DD-PBE0 run on α-plumbous oxide, uniaxially strained by -3% along [001] finished: calculated band gap = 1.91 eV [observed: PbO (P4/nmm): band gap 1.94 eV (an indirect gap, at 300 K, by optical absorption, on a single crystal)]
LDA run on K₂SrSnTe₄ (I-42m), uniaxially strained by +1.5% along [100] finished: average volume per atom = 33.5 Å³/atom
r2SCAN run on LaSc₂RhZn₂ (I4mm) finished: formation energy per atom = -0.51 eV atom⁻¹
r2SCAN run on RuCuSn (P4/nmm) finished: formation energy per atom = 0.19 eV atom⁻¹
PBEsol run on SiSn (P6₃mc), at a pressure of 1 GPa (remark: without LO-TO splitting) finished: highest-frequency Γ mode without LO–TO splitting = 349 1/cm
PBEsol run on Ta₂Os (P-3m1) (remark: without LO-TO splitting) finished: highest-frequency Γ mode without LO–TO splitting = 204 1/cm
HSE06 run on magnesium fluorozirconate (Fm-3m) finished: formation energy per atom = -3.89 eV atom⁻¹
ωB97X run on calcium trisulfide (Aea2) finished: calculated band gap = 6.83 eV
LDA run on SrBiAsO₆ (P312) finished: formation energy per atom = -1.85 eV atom⁻¹
PBEsol run on Mg₃NiPd₂ (P4/mmm) finished: DOS within ~0.4 eV of EF = 0.349 states/eV per atom, highest Γ-point phonon frequency of the simulation cell = 321.8 1/cm
SG4 run on B2 PdAl (Pm-3m), biaxial ε∥ = +2.4%, (001) plane finished: DOS within ~0.2 eV of EF = 0.328 states/eV per atom, avg. Fermi velocity vF = 10.09 10⁵ m/s
LDA run on Mg2HgPb (Fm-3m) finished: bulk modulus = 54 GPa
rev-vdW-DF2 run on SrPtSi₃ (I4mm) finished: average volume per atom = 18.6 Å³/atom
r2SCAN run on CsKNa2Te2 (P4mm) finished: formation energy per atom = -1.21 eV atom⁻¹
r2SCAN+SOC run on HfZr₂As₄ (I-42d) finished: DOS within ~0.4 eV of EF = 0.194 states/eV per atom, excess enthalpy over a mechanical mixture of I-43d Hf₃As₄ and I-43d Zr₃As₄ = -0.444 meV atom⁻¹
HSE06 run on TaTiCN (P-6m2) finished: magnetization M = 0.20 μ_B/atom